{"compound": "CdHgSe2", "space_group": "Cm, monoclinic", "system": "-1.5% (001) biaxial strain", "method": "GGA-PBEsol", "volume per atom [Å^3/atom]": 28.2}
{"compound": "Ge4SiSn3", "space_group": "Cm, monoclinic", "system": "ε_[001] = +1.5%, uniaxial", "method": "GGA-PBEsol", "volume per atom [Å^3/atom]": 27.0}
{"compound": "Mg2O6ScTa", "space_group": "R3, rhombohedral", "system": "-0.75% (0001) biaxial strain", "method": "MACE-MPA-0 (machine-learned potential)", "volume per atom [Å^3/atom]": 11.2}
{"compound": "FrLiHgS2", "space_group": "I-4m2", "method": "r2SCAN+D3(BJ)", "volume per atom [Å^3/atom]": 26.1}
{"compound": "AlGaInP2Sb", "space_group": "Cm, monoclinic", "method": "r²SCAN", "volume per atom [Å^3/atom]": 24.9}
{"compound": "Sr2SnO4 (strontium orthostannate)", "space_group": "Pbam, orthorhombic", "method": "HSE", "volume per atom [Å^3/atom]": 14.7}
{"compound": "Mg2BrI3", "space_group": "Pm", "method": "r2SCAN+D3(BJ)-ATM", "volume per atom [Å^3/atom]": 33.0}
{"compound": "Nb3Ru4Cu", "space_group": "I4/mmm", "method": "HSE12", "volume per atom [Å^3/atom]": 14.8}
{"compound": "SrSeO4", "space_group": "I41/a", "system": "-1.5% biaxial strain in the (001) plane", "method": "DFT-LDA", "volume per atom [Å^3/atom]": 13.0, "experimental value": "unstrained SrSeO4 (P21/c): volume 14.52 Å³/atom (diffraction)"}
{"compound": "SSeTi", "space_group": "P-3m1, trigonal", "method": "r2SCAN+D3(BJ)", "volume per atom [Å^3/atom]": 20.5}
{"compound": "Al3AsInSb3", "space_group": "P3m1, trigonal", "method": "r²SCAN", "volume per atom [Å^3/atom]": 29.1}
{"compound": "Cu2InLaO4", "space_group": "P-3m1, trigonal", "system": "-1.5% (0001) biaxial strain", "method": "AM05", "volume per atom [Å^3/atom]": 15.7}